MS-B86bl predicts that monoclinic BiBrCdS2 (C2/m, no. 12) has a calculated VBM–CBM gap of 1.99 eV.
PBEsol predicts that TaRh2Al3 (P4mm) has a V/N of 14.4 Å³/atom.
OFR2 gives tetragonal GaHfInZr (P4mm, no. 99) a ΔEf of -0.42 eV per atom.
HSE06 gives rhombohedral AuLaO2 (R-3m, no. 166) (+1.5% biaxial strain parallel to (0001)) a calculated minimum direct band gap of 3.739 eV, an energy difference ΔE with respect to the unstrained lattice of 4.400 meV per atom and a mean biaxial stress (tension positive) of 2.392 GPa.
HSE06 predicts that Sr2Cu2ZrSe5 (C2/m) has a calculated VBM–CBM gap of 0.66 eV.
LDA (VWN) gives tetragonal HfPtScZn (P4mm, no. 99) (remark: doubtful) a mean density of states in a window of roughly ±0.2 eV centred on EF of 0.527 states/eV per atom and a Fermi velocity averaged over the Fermi surface of 3.744 10⁵ m/s.
PBEsol predicts that hexagonal LiO (lithium peroxide) (P-6m2, no. 187) (+4.5% [0001]/[11-20] shear strain) (remark: without LO-TO splitting) has a highest optical phonon frequency at Γ of 838 cm-1. As measured, unstrained LiO (P63/mmc) has a highest zone-centre phonon of 790 cm⁻¹ (powder, Raman).
PBEsol gives AgIn5S4Se4 (P-42m) a V/N of 26.4 Å³/atom.